| Compound | Symmetry | Case | Theory | Remark | net spin moment [Bohr magnetons per atom] | experiment |
|---|---|---|---|---|---|---|
| CrB-type manganese monoboride | - | -0.8% biaxial strain in the (010) plane | DFT (LDA) | doubtful: the pseudopotential, basis or grid may have caused an error | 0.87 | unstrained MnB (Cmcm): saturation moment per atom = 0.77 μB (10 K, vibrating-sample magnetometry) |
| tetragonal FeCoAl2 | P4/mmm | - | WC | doubtful | 0.13 | - |
| Rh5PtNi4 | P3m1 | - | DFT-PBEsol | - | 0.40 | - |
| orthorhombic TaNbMn | Imma | spins alternating (100) planes | DFT-r2SCAN | - | 0.00 | - |
| Pd2VMo2Se10 | P-3m1 | - | DFT-HSE06 | - | 0.08 | - |
| monoclinic C26H12Br4FeO2S12 | C2/c | +2% biaxial strain in the (001) plane, other dimensions held | r²SCAN+D3(BJ) | - | 0.09 | - |
| MnCo3Ga2 | P-3m1 | at 6 GPa | DFT (LDA) | - | 0.71 | - |
| monoclinic Rh6NiCu | C2/m | - | DFT-r2SCAN | - | 0.27 | - |
| rhombohedral Zn2CrAl3O8 | R-3m | - | M06-SX | - | 0.21 | - |
| trigonal TiMoTaO6 | P-31c | -3% uniaxial strain along [11-20] | DFT-PBEsol | - | 0.32 | - |
| tetragonal LaMn2In2B | P4/mmm | on the lattice of LaRu2In2B | DFT-r2SCAN | - | 0.88 | - |
| tetragonal MoPtCo6 | P4/mmm | - | DFT (LDA) | - | 0.63 | - |
| trigonal CaRh2O6 | P-31m | on the lattice of SrRh2O6 | PBEsol+SOC | - | 0.26 | - |
| hexagonal SrAu3Ni2 | P6/mmm | - | DFT-PBEsol | - | 0.04 | - |
| CoNiInSb | Pmma | +1.5% biaxial strain in the (100) plane | DFT-HSE06 | doubtful: the cells may be in different spin or electronic states, so their differences needn't come from the stated change | 0.36 | - |
| monoclinic CrPd2 | P2_1/m | -1.2% biaxial strain in the (001) plane | DFT-r2SCAN | - | 0.00 | - |